- Ta<sub>3</sub>AlC<sub>2</sub> MAX phase: PET-OMAD-S (machine-learned potential) mean atomic volume 13.1 Å³/atom; vs measured: volume = 13.32 Å³/atom (293 K, diffraction)
- Ni<sub>3</sub>AgCu<sub>2</sub>Sn<sub>2</sub> [No. 25], +1.2% biaxial strain in the (001) plane: DFT-PBE mean atomic volume 14.6 Å³/atom
- Sc<sub>2</sub>YN<sub>3</sub> [No. 164], -0.5% biaxial strain in the (0001) plane: PET-OMat-S (machine-learned potential) mean atomic volume 12.5 Å³/atom
- Na<sub>2</sub>In<sub>3</sub>Sn<sub>2</sub>Pb [No. 47]: PET-MAD-S 1.6 (machine-learned potential) mean atomic volume 26.1 Å³/atom
- InGaB<sub>2</sub>N<sub>4</sub> [No. 38]: MACE-MPA-0 (machine-learned potential) mean atomic volume 9.4 Å³/atom
- CuHg<sub>4</sub>As<sub>3</sub> [No. 187]: DFT-PBEsol mean atomic volume 22.1 Å³/atom
- PbFe<sub>2</sub>SnO<sub>6</sub> [No. 123], at 1.5 GPa: DFT-PBEsol mean atomic volume 10.9 Å³/atom
- TiTa<sub>3</sub>Mo<sub>4</sub> [No. 35], +1% biaxial strain in the (010) plane: DFT-r2SCAN mean atomic volume 16.7 Å³/atom
- B2 RuTi: DFT-PBE mean atomic volume 14.6 Å³/atom; vs measured: volume = 14.42 Å³/atom (diffraction)
- AgBi<sub>2</sub> [No. 191]: DFT-PBE mean atomic volume 28.7 Å³/atom
- WMoO<sub>6</sub> [No. 25]: DFT-PBE mean atomic volume 14.4 Å³/atom
- MgCdZn<sub>2</sub>O<sub>4</sub> [No. 8], +1.5% uniaxial strain along [010]: PW91 mean atomic volume 13.4 Å³/atom